DFT results

LDA (VWN) gives face-centered cubic Ru a calculated energy band gap of 0.00 eV. As measured, Ru (phase not stated) has a band gap of 0 eV (a metal, no gap). PBEsol predicts that cubic WMnSr2O6 [Fm-3m, #225] has a V/N of 12.1 Å^3/atom. Experimentally, WMnSr2O6 (P21/c) has a volume of 12.92 Å³/atom (diffraction). PBEsol gives monoclinic W2Ta2CN [P2/m, #10] a V/N of 12.8 Å^3/atom. PBEsol gives tetragonal NiCoFe [I4mm, #107] a net spin moment of 1.60 μB per atom. As measured, Fe0.3333Co0.3333Ni0.3333 (alloy, Fm-3m) has a saturation moment per atom of 1.7 μB (5 K, SQUID magnetometry). rVV10 gives a sheet of SnSb2Te4 (two layers, turned 180°, Te over Te) a VBM depth below vacuum of 5.01 eV. PET-OMat-S (machine-learned potential) gives rhombohedral Ni2PtPdCo2Fe2 [R3m, #160] (periodic 2/2 multilayer) a formation energy per atom of 0.03 eV/atom. LDA predicts that monoclinic TiHfN2 [C2/m, #12] (remark: doubtful: it includes the strain energy of another functional's geometry) has a formation energy per atom of -2.14 eV/atom. GFN1-xTB (tight binding) predicts that orthorhombic GaInAsP [Pmm2, #25] (periodic 1/1 multilayer) has a V/N of 24.6 Å^3/atom. PET-MAD-S 1.6 (machine-learned potential) predicts that monoclinic AlGaAs2 [Cm, #8] has a V/N of 22.9 Å^3/atom. PBEsol predicts that a sheet of MoSSe (two layers, parallel, Se over Mo) (remark: doubtful) has a VBM depth below vacuum of 5.94 eV. LDA gives an atomically thin sheet of BP (180°-twisted bilayer, B-on-B stacking) an adhesion energy between the two layers of 0.249 J m⁻². rev-vdW-DF2 predicts that an atomically thin sheet of MoTe2 (bilayer, 180° twist, Te on top of Mo) has an E_vac − E_CBM of 4.08 eV.